compound & space group & case & theory & result & experiment \\
\hline
NiCo & R$\bar{3}$m & - & HSE06 & density of states within about 0.2 eV of the Fermi energy 0.183 states/eV per atom; spin polarization P close to the Fermi level 13.06 %; largest single-site spin moment (m$_{max}$) 1.880 μ_B & NiCo (alloy, Fm-3m): ordered moment = 1.8 μB (for Co, neutron diffuse scattering) \\
Ni2Cu3Ag3Al2 & Pm & - & LDA & density of states within about 0.2 eV of the Fermi energy 0.572 states/eV per atom; spin polarization P close to the Fermi level -5.65 %; largest single-site spin moment (m$_{max}$) 0.080 μ_B & - \\
Cu$_{4}$HgS$_{5}$ & I$\bar{4}$ & - & PBEsol+D3 & density of states within about 0.2 eV of the Fermi energy 0.693 states/eV per atom & - \\
CuCaF$_{6}$ & C2/m & - & MS-PBEl & density of states within about 0.2 eV of the Fermi energy 0.226 states/eV per atom; spin polarization P close to the Fermi level 99.99 %; largest single-site spin moment (m$_{max}$) 0.619 μ_B & - \\
NbZr$_{4}$C$_{5}$ & I4/m & - & HSE06 & density of states within about 0.2 eV of the Fermi energy 0.158 states/eV per atom & - \\
RhFeTaTi & F$\bar{4}$3m & - & r2SCAN+rVV10 & density of states within about 0.2 eV of the Fermi energy 0.770 states/eV per atom; avg. Fermi velocity v$_{F}$ 3.629 10⁵ m/s; spin polarization P close to the Fermi level 31.03 %; largest single-site spin moment (m$_{max}$) 1.945 μ_B & - \\
rhombohedral elemental phosphorus & - & +0.5% uniaxial strain along [1-100] & rev-vdW-DF2 & density of states within about 0.2 eV of the Fermi energy 0.141 states/eV per atom; strain energy 0.138 meV atom⁻¹; axial stress under uniaxial loading (tensile positive) 0.566 GPa & - \\
GaAg$_{2}$PtSc$_{4}$ & R$\bar{3}$m & - & r2SCAN & density of states within about 0.2 eV of the Fermi energy 0.691 states/eV per atom; Voigt–Reuss–Hill shear modulus 38.80 GPa; VRH-averaged elastic modulus E 103.3 GPa; elastic stiffness c11 159.0 GPa; elastic stiffness c12 79.52 GPa; elastic stiffness c13 64.54 GPa & - \\